{"formula": "Al2AsIn2Sb3", "sg": "Pmm2", "xc": "HSE06", "calculated energy gap [eV]": 0.97}
{"formula": "Bi4KRb3Sr4", "sg": "I4mm", "xc": "r2SCAN", "volume per atom [A^3/atom]": 47.6}
{"formula": "Ba2O6RhTa", "sg": "Fm-3m", "xc": "LDA", "remark": "without LO-TO splitting", "ω_max(Γ) [cm-1]": 823}
{"formula": "Hg2Be2SSe3", "sg": "P3m1", "xc": "GW (G0W0 from HSE06)", "calculated energy gap [eV]": 1.11}
{"formula": "InN", "sg": "F-43m", "case": "-3% biaxial strain in the (110) plane", "xc": "r2SCAN", "remark": "without LO-TO splitting", "ω_max(Γ) [cm-1]": 487, "observed": "InN (F-43m): highest zone-centre phonon 457 cm⁻¹ (film, Raman scattering)"}
{"formula": "CaHfN2", "sg": "P4/nmm", "xc": "optB88-vdW", "remark": "doubtful", "electron effective mass [m0]": 0.37}
{"formula": "AsBr2ClSr3", "sg": "P4/mmm", "xc": "HSEsol", "volume per atom [A^3/atom]": 33.0}
{"formula": "Ca2MgZn3", "sg": "R-3m", "xc": "r2SCAN+D3(BJ)-ATM", "formation enthalpy [eV atom⁻¹]": -0.23}
{"formula": "Li4AgCl5", "sg": "R3m", "xc": "PBEsol", "c13 [GPa]": 20.33, "c33 [GPa]": 44.83, "c44 [GPa]": 5.89, "Poisson's ratio (Voigt–Reuss–Hill average)": 0.385, "longitudinal wave speed cL in a polycrystal [km s⁻¹]": 3.752, "polycrystalline transverse sound velocity [km s⁻¹]": 1.621}
{"formula": "α-AsRh2", "xc": "r2SCAN", "volume per atom [A^3/atom]": 15.4}
{"formula": "AlCu2Se4Tl", "sg": "I-4", "xc": "r2SCAN", "crystallographic density Dx [g/cm³]": 5.932, "mean nearest-neighbor separation [angstrom]": 2.451, "unit cell dimension a [angstrom]": 5.735, "unit-cell parameter c [angstrom]": 11.48, "average nearest-neighbor distance at the 4-coordinate Tl site [angstrom]": 2.696}
{"formula": "cubic perovskite lithium tantalate", "xc": "optPBE-vdW", "volume per atom [A^3/atom]": 12.5, "observed": "LiTaO3 (R3c): volume 10.56 Å³/atom (diffraction)"}
{"formula": "AgAuIn2O4", "sg": "P-6m2", "case": "at 4 GPa", "xc": "PET-OMat-S (machine-learned potential)", "volume per atom [A^3/atom]": 14.8}
{"formula": "Heusler HfPd2Sn", "sg": "Fm-3m", "xc": "PBEsol", "formation enthalpy [eV atom⁻¹]": -0.74}
{"formula": "Fe2PtPd", "sg": "P4/mmm", "case": "+2.4% biaxial strain in the (001) plane, other dimensions held", "xc": "TPSS", "calculated energy gap [eV]": 0.00}
{"formula": "TiTaZnC", "sg": "R3m", "xc": "r2SCAN", "near-Fermi-level density of states (DOS, window half-width ≈ 0.2 eV) [states/eV per atom]": 0.582, "average electron speed at the Fermi level [10⁵ m/s]": 3.368, "directionally averaged bare plasma frequency [eV]": 4.020, "free-carrier plasma energy in the ab plane [eV]": 4.220, "c-axis Drude plasma frequency [eV]": 3.586, "directionally averaged resistivity–mean free path product [10⁻¹⁶ Ω m²]": 11.87}
{"formula": "AlHf2Ti", "sg": "P4/mmm", "xc": "rev-vdW-DF2", "formation enthalpy [eV atom⁻¹]": -0.24}
{"formula": "CsF6GaSn", "sg": "P1", "case": "-3.6% uniaxial strain along [001], other dimensions held", "xc": "CAM-B3LYP", "remark": "doubtful: this method may have relaxed the cell to another structure than the given one", "calculated energy gap [eV]": 8.64}
{"formula": "BaGaPt", "sg": "P63/mmc", "xc": "PBEsol", "bulk resistivity × MFP, c direction [10⁻¹⁶ Ω m²]": 17.07, "Poisson's ratio (Voigt–Reuss–Hill average)": 0.412, "longitudinal wave speed cL in a polycrystal [km s⁻¹]": 3.003, "polycrystalline transverse sound velocity [km s⁻¹]": 1.159, "θD from elastic constants [K]": 132.7}
{"formula": "copper tantalum selenide", "sg": "P-43m", "xc": "PET-OMAD-S (machine-learned potential)", "formation enthalpy [eV atom⁻¹]": -0.30}
{"formula": "AlAsGa3Sb3", "sg": "Pm", "xc": "r2SCAN", "formation enthalpy [eV atom⁻¹]": -0.26}
{"formula": "Pb8S3Se4Te", "sg": "R3m", "xc": "PBEsol", "volume per atom [A^3/atom]": 27.9}
{"formula": "CuLa2Si2Zn", "sg": "P-6m2", "xc": "MS2", "near-Fermi-level density of states (DOS, window half-width ≈ 0.2 eV) [states/eV per atom]": 0.813}
{"formula": "Cs2PRb", "sg": "Fm-3m", "xc": "HSE06", "calculated lowest direct band-gap energy E_dir [eV]": 1.704}
{"formula": "MgMoN2", "sg": "P63/mmc", "case": "+1% uniaxial strain along [0001]", "xc": "TM", "volume per atom [A^3/atom]": 9.7, "observed": "unstrained MgMoN2 (P63/mmc): volume 9.68 Å³/atom (298 K, diffraction)"}
{"formula": "Al3As2Ga2P3", "sg": "Imm2", "xc": "MGGAC", "hole conductivity effective mass (directional harmonic mean) [m0]": 0.325}
{"formula": "AlGaIr4Y2Zr2", "sg": "C222", "xc": "WC", "near-Fermi-level density of states (DOS, window half-width ≈ 0.4 eV) [states/eV per atom]": 0.700}
{"formula": "CsNbTe4Tl2", "sg": "I-42m", "xc": "r2SCAN", "volume per atom [A^3/atom]": 40.7}
{"formula": "D03 AlCu3", "case": "-1% uniaxial strain along [001]", "xc": "r2SCAN", "lowest zone-center optical phonon frequency (negative if imaginary) [cm-1]": 163.8}
{"formula": "AsBaSb", "sg": "P3m1", "xc": "HSE06", "near-Fermi-level density of states (DOS, window half-width ≈ 0.2 eV) [states/eV per atom]": 0.163}
{"formula": "hafnium monosulfide", "sg": "I41md", "xc": "CHGNet 0.3.0 (machine-learned potential)", "volume per atom [A^3/atom]": 17.3}
{"formula": "Cu3GeIn2", "sg": "P6/mmm", "case": "on the lattice of Ni3In2Ge", "xc": "PBEsol", "near-Fermi-level density of states (DOS, window half-width ≈ 0.2 eV) [states/eV per atom]": 0.366}